DFT results

With HSE06+D3, we obtain for 2MC-Sb5O7I a lattice parameter a of 6.699 angstrom, a lattice parameter b of 12.498 angstrom, a lattice parameter c of 13.299 angstrom and a unit-cell angle β of 121.48 °.

With vdW-DF-cx, we obtain for L12 FePt3 [Pm-3m, no. 221] a lattice parameter a of 3.864 angstrom. In the lab, it shows a = 3.88 Å (L1_2).

With AM05, we obtain for tetragonal LaAuSb2 [P4/nmm, no. 129] a lattice parameter a of 4.421 angstrom and a lattice parameter c of 10.344 angstrom. When LaAuSb2 (P4/nmm) is measured, a = 4.434, c = 10.472 Å (tetragonal ZrCuSi2 type, powder XRD).

With r2SCANh, we obtain for rock-salt NaCl [Fm-3m] a lattice parameter a of 5.606 angstrom. When it is measured, a = 5.64 Å (halite).

With AM05, we obtain for Ba2GdInSe5 [Cmc21] a lattice parameter a of 4.272 angstrom, a lattice parameter b of 18.867 angstrom and a lattice parameter c of 13.249 angstrom. When it is measured, a = 4.269, b = 18.79, c = 13.269 Å (153 K, diffraction, on the paper's own axes).

Calculations on orthorhombic ZnSO4·7H2O [P212121, no. 19] with r2SCAN+rVV10 yield a lattice parameter a of 6.661 angstrom, a lattice parameter b of 11.720 angstrom and a lattice parameter c of 11.847 angstrom.

Calculations on tetragonal RhGa3 [P42/mnm, no. 136] with rev-vdW-DF2 yield a lattice parameter a of 6.524 angstrom and a lattice parameter c of 6.647 angstrom. In the lab, it shows a = 6.481, c = 6.527 Å (powder XRD).

With r2SCANh, we obtain for hexagonal YAuGe [P63mc, no. 186] a lattice parameter a of 4.416 angstrom and a lattice parameter c of 7.394 angstrom. In the lab, it shows a = 4.41, c = 7.309 Å (diffraction).

With HSE06, we obtain for Ba9SrTi10O30 [P4] a lattice parameter a of 8.822 angstrom and a lattice parameter c of 8.221 angstrom.

With LDA, we obtain for fcc Ir [Fm-3m, no. 225] a lattice parameter a of 3.811 angstrom. In experiments on it, a = 3.839 Å (293 K).

Calculations on α-SeO2 with r2SCAN+D3 yield a lattice parameter a of 8.329 angstrom and a lattice parameter c of 5.073 angstrom. In experiments on it, a = 8.35, c = 5.05 Å (tetragonal).

Calculations on Nb3Br8 [R-3m] with r2SCAN+D3 yield a lattice parameter a of 7.089 angstrom and a lattice parameter c of 39.169 angstrom. Experimentally, Nb3Br8 (R-3m) has a = 7.08, c = 38.975 Å (diffraction).